DFT results

Al2GaN3 [P-3m1, no. 164] was studied in PBEsol, where its calculated direct gap E_g,dir equals 3.958 eV. Measurements on Al2GaN3 (alloy, P63mc) find a band gap of 4.87 eV (film, optical transmittance and reflectance).

Within rev-vdW-DF2, Co3Al2Ge [Cmmm, no. 65] (in the Co3Ga2Ge lattice) is found to have an average DOS within approximately ±0.2 eV of the Fermi level of 0.457 states/eV per atom, a spin polarization near the Fermi level of 46.91 % and a largest local magnetic moment (spin contribution) of 0.491 μB.

Within HSE06, MnPtCu2 [I4/mmm, no. 139] (uniaxial [110] strain of +3%) is found to have a calculated energy band gap of 0.00 eV.

Within r2SCAN, Nb3Ge5As [C2, no. 5] is found to have a density of 8.146 g/cm3, an average nearest-neighbor distance ⟨d_NN⟩ of 2.649 Å, a lattice constant a of 4.995 Å, a lattice parameter b of 8.655 Å, a c-axis lattice parameter of 6.761 Å and an interaxial angle β in the conventional cell of 90.49 deg.

ordered Mg0.25Hg0.75S0.25Se0.5Te0.25 [Cm, no. 8] (under biaxial strain of +2.4% in the (100) plane, other dimensions fixed) was studied in r2SCAN (remark: without LO-TO splitting), where its top zone-centre optical mode equals 296 cm^-1.

α-B [R-3m] (at 10 GPa) was studied in DD-RSH-CAM, where its calculated direct gap E_g,dir equals 2.270 eV. In the lab, B (amorphous) shows a smallest direct gap of 2.08 eV (298 K, onset of direct absorption, tentative assignment, 0.37 um film, optical absorption).

Within r2SCAN+D3(BJ), Zr4N4At3Br [Fmm2, no. 42] is found to have a hole conductivity effective mass (directional harmonic mean) of 0.465 m_0.

BaTiAsPS8 [P3] was studied in GLLB-SC, where its calculated energy band gap equals 1.48 eV.

ScSeF [C2/m, no. 12] ((001) in-plane biaxial strain of +1.5%) was studied in rVV10, where its calculated energy band gap equals 1.70 eV.

Within rMS-RPBEl, ScIr2Pb [Fm-3m, no. 225] is found to have an average DOS within approximately ±0.2 eV of the Fermi level of 0.862 states/eV per atom, a mean carrier speed at the Fermi energy of 2.750 10⁵ m/s, a spin polarization near the Fermi level of -6.75 % and a largest local magnetic moment (spin contribution) of 0.394 μB.

HfNbCu [P4/nmm] (on the lattice of HfMoCu) was studied in HSE06, where its lowest zone-centre optic mode frequency (negative when imaginary) equals 64.71 cm^-1.

Within vdW-DF-C09, LuSeCl [F-43m, no. 216] is found to have an effective mass of electrons of 0.45 m_0.

Within r2SCAN, NaZr2SbTe2 [R-3m, no. 166] (remark: without LO-TO splitting) is found to have a top zone-centre optical mode of 211 cm^-1.

Within LDA, RbCaH2F [P4/mmm, no. 123] (uniaxially strained by +1.6% along [100], zero transverse strain) is found to have a mean electronic dielectric constant ε_∞ of 2.915 and a n_∞ (orientational average) of 1.707.

Within PBEsol, Mg4Se3O5 [R3, no. 146] is found to have a cell volume per atom of 13.8 Å3/atom.

ordered Sc0.5In0.25Al0.25N [R-3m, no. 166] (uniaxial [0001] strain of +1%) was studied in PBEsol, where its cell volume per atom equals 10.9 Å3/atom.